## Pt₂GeAsSe₂ (P2₁, monoclinic), (001) slab
RPBE results
RPBE adsorption energy of H: -0.10 eV
RPBE adsorption energy of S: 0.74 eV
ΔE_H* − ΔE_S* (RPBE): -0.85 eV

## Cu₈Ni₄Fe₃AlS₁₆ (I4̄2m, tetragonal)
r2SCAN results
volume per atom: 18 Å³/atom

## CsHf₄ON₅ (R3̄m, rhombohedral)
r2SCAN+rVV10 results
formation energy from the elements: -2.0 eV atom⁻¹

## BeIr₂O₄ (Pnma, orthorhombic), (011) slab
r2SCAN results
remark: may be polar
γ_surf: 2.0 J m-2

## Ta4GeC2Sb2 (P-6m2)
r2SCAN results
volume per atom: 18 Å³/atom

## Ga2GeO5 (Pnma)
HSE06 results
computed minimum vertical gap between the valence and conduction bands: 4.37 eV
density: 5.07 g/cc
energy above the lowest-energy combination of other phases: 17 meV atom⁻¹
observed: Ga2GeO5 (Pnnm): density = 4.98 g/cm³

## MgSi₂O₅ (Pnna, orthorhombic)
r2SCAN results
volume per atom: 14 Å³/atom

## SrRuSi (P4/nmm, tetragonal)
r2SCAN+rVV10 results
rigidity modulus: 28 GPa
Young modulus: 67 GPa

## La₂UO₆ (Fddd, orthorhombic)
r2SCAN results
formation energy from the elements: -3.7 eV atom⁻¹

## ScHf₅Pd₁₆Si₇ (I4mm, tetragonal)
r2SCAN results
formation energy from the elements: -0.8 eV atom⁻¹

## B₆O₃N₄ (P6̄2m, hexagonal)
r2SCAN results
computed minimum vertical gap between the valence and conduction bands: 5.24 eV

## Ba₃Sc₂WO₉ (P3̄m1, trigonal)
HSE06 results
volume per atom: 14 Å³/atom

## Hf₃Ir₂CuInSb₂ (Imm2, orthorhombic)
r2SCAN results
formation energy from the elements: -0.8 eV atom⁻¹

## ilmenite-type CaSnO₃
r2SCAN results
volume per atom: 13 Å³/atom
observed: volume = 13.29 Å³/atom (diffraction)

## Cu2V2Mo7S18 (C2/m)
r2SCAN results
formation energy from the elements: -0.9 eV atom⁻¹

## As₂Se₃ (R3c, rhombohedral)
r2SCAN+D4 results
formation energy from the elements: -0.1 eV atom⁻¹
observed: As2Se3 (P21/c): formation enthalpy = -85.9 kJ/mol (at 298 K, by fluorine combustion calorimetry)

## Ba2Y(CO3)2F3 (Pbcn)
HSE06 results
computed minimum vertical gap between the valence and conduction bands: 7.37 eV

## Li₂Mg₂O₃ (R3̄m, rhombohedral)
HSE06 results
computed minimum vertical gap between the valence and conduction bands: 6.52 eV

## TlPO4 (Cmcm), (112) surface
r2SCAN+rVV10 results
γ_surf: 0.9 J m-2

## Mn5O8 (R-3m), (0001) surface
r2SCAN results
r2SCAN E_ads(H₂O, molecular): -0.91 eV

## W₃PoTe₁₂O₄₈ (P1, triclinic)
r2SCANh results
formation energy from the elements: -1.1 eV atom⁻¹

## Zr₂CuBi₃ (P4̄m2, tetragonal)
r2SCAN+rVV10 results
computed band gap: 0.0 eV

## GaAl₃Te₅ (R32, rhombohedral)
HSE06 results
computed minimum vertical gap between the valence and conduction bands: 1.70 eV
computed band gap including spin-orbit coupling: 1.59 eV

## KAs (P2₁2₁2₁, orthorhombic)
r2SCAN results
volume per atom: 31 Å³/atom
observed: volume = 31.13 Å³/atom (293 K, diffraction)